compound  space group  case  observed  functional  remark  result
SnGeSSe  Pmc21, no. 26  uniaxially strained by +0.5% along [001]  -  rev-vdW-DF2  -  energy relative to the unstrained cell 0.075 meV/atom; uniaxial stress, positive in tension 0.290 GPa
Ni3MnCs4F12  R-3m, no. 166  -  -  PBEsol+U  -  net magnetic moment 0.6 μB/atom
Ge4SnSeTe4  R3m, no. 160  -  -  PET-OMAD-S (machine-learned potential)  -  volume 26 Å³/atom
CrCsP2Se7  C2, no. 5  -  -  PBEsol+U  -  largest spin moment on one atom 3.172 μB
2H-Si  -  +3.6% biaxial strain parallel to (0001), zero out-of-plane strain  unstrained Si (4-layer polytype, P63/mmc): highest zone-centre phonon = 516 cm⁻¹ (powder, Raman at room temperature)  LDA  without LO-TO splitting  highest zone-center phonon frequency 483 cm-1
NbMo3  P2/m  -  -  MACE-MPA-0 (machine-learned potential)  without LO-TO splitting  highest zone-center phonon frequency 245 cm-1
half-Heusler NiScSb  -  -  -  rev-vdW-DF2  -  shear modulus (Hill average) 67.93 GPa; Young's modulus (Hill average) 168.4 GPa; elastic constant C11 202.7 GPa; elastic constant C12 60.57 GPa; elastic constant C44 65.92 GPa
ordered Mg0.5Zn0.5O  R-3m, no. 166  uniaxially strained by +4.5% along [0001]  -  PBE  -  energy relative to the unstrained cell 15.98 meV/atom; uniaxial stress, positive in tension 11.90 GPa
wurtzite ZnSe  P63mc  -  volume = 22.39 Å³/atom (diffraction)  PET-MAD-S 1.6+D3(BJ) (machine-learned potential)  -  volume 22 Å³/atom
LiNiAl2  Fm-3m  -  -  PBE  without LO-TO splitting  highest zone-center phonon frequency 473 cm-1
In2GeSiO7  Cm, no. 8  +3% equibiaxial strain in (001)  -  r2SCAN  -  longest distance from O to its first shell of neighbours 1.755 Å; strain normal to the (001) plane -3.190 %
Sn2STe  C2/m  -  -  PET-OMat-S (machine-learned potential)  -  formation energy -0.3 eV/atom
CoFe3  R-3m, no. 166  uniaxially strained by +1% along [11-20]  unstrained CoFe3 (phase not stated): saturation moment per atom = 2.5 μB (approximate peak value of Fe-Co alloys near this composition)  PBE  doubtful  net magnetic moment 1.4 μB/atom
SnTiBa2O6  Fm-3m, no. 225  -  -  mBJ  doubtful  hole mass (harmonic mean over directions) 1.252 m_e
GaIn2P3  P3m1, no. 156  -  -  LDA  -  theoretical smallest direct gap 0.441 eV
GeSi3  P3m1  -2.4% biaxial strain in the (0001) plane  -  GFN1-xTB (tight binding)  doubtful: the gap is so narrow that the bands may be inverted  mean electron effective mass 0.43 m_e
SnSi2Ge3  P3m1  -  -  GFN1-xTB (tight binding)  -  bulk modulus 69 GPa
CrTiCN  R3m, no. 160  -  -  PBE  not the ground state; doubtful: it includes the strain energy of another functional's geometry  formation energy -0.7 eV/atom
Ru2CuAl6  C2/m  +4.5% shear strain between [010] and [100]  -  WC+SOC  -  density of states within about 0.2 eV of the Fermi level 0.207 states/eV per atom
Na2NiGeO4  Pc  -  -  r2SCAN  -  net magnetic moment 0.2 μB/atom
CdTe  P63/mmc, no. 194  -  -  r2SCAN  -  density of states within about 0.2 eV of the Fermi level 0.145 states/eV per atom
M'-type TaYO4  -  +1.2% equibiaxial strain in (001)  -  PBEsol  -  hole mass (harmonic mean over directions) 1.931 m_e; energy relative to the unstrained cell 2.698 meV/atom; mean in-plane stress, positive in tension 3.115 GPa
VWO5  Pmn21  -2.4% biaxial strain in the (001) plane  -  PBEsol  -  density of states within about 0.4 eV of the Fermi level 0.286 states/eV per atom; spin polarisation near the Fermi level 57.10 %; largest spin moment on one atom 0.637 μB; energy relative to the unstrained cell 13.66 meV/atom; mean in-plane stress, positive in tension -7.703 GPa
BiLiPd2  Fm-3m, no. 225  -  -  PBEsol  -  volume 17 Å³/atom